According to DFT (LDA), stannite HgCu2SiTe4 (remark: without LO-TO splitting) has a top zone-centre optical mode of 353 cm^-1. According to PET-MAD-S 1.6+D3(BJ) (machine-learned potential), ZrAg2Cl6 [R-3] (biaxially strained by +1% in the (0001) plane) (remark: without LO-TO splitting) has a top zone-centre optical mode of 320 cm^-1. According to PET-OMAD-S (machine-learned potential), MgScRhSn [F-43m] (remark: without LO-TO splitting) has a top zone-centre optical mode of 257 cm^-1. At the MACE-MPA-0 (machine-learned potential) level, GaAl3P2Bi2 [R3m] (biaxially strained by -0.75% in the (0001) plane) (remark: without LO-TO splitting) shows a top zone-centre optical mode of 414 cm^-1. At the DFT-HSE06 level, Fe3Ni [P63/mmc] (remark: not the ground state; doubtful: the run may have ended in a false, metastable or unconverged electronic or spin state; without LO-TO splitting) shows a top zone-centre optical mode of 312 cm^-1. According to DFT-r2SCAN, ordered PbS0.75Se0.25 [Pmmn] (constrained to the Hg4S3Se lattice) (remark: without LO-TO splitting) has a top zone-centre optical mode of 238 cm^-1. When CuSbS2 (chalcostibite, Pnma) is measured, the highest zone-centre phonon is 335 cm⁻¹ (film, Raman). At the DFT-PBEsol level, chalcostibite CuSbS2 [Pnma] (-2.4% biaxial strain in the (100) plane) (remark: without LO-TO splitting) shows a top zone-centre optical mode of 363 cm^-1. At the DFT-r2SCAN level, Ag3AsS4 (silver thioarsenate) [I-42m] (remark: without LO-TO splitting) shows a top zone-centre optical mode of 361 cm^-1.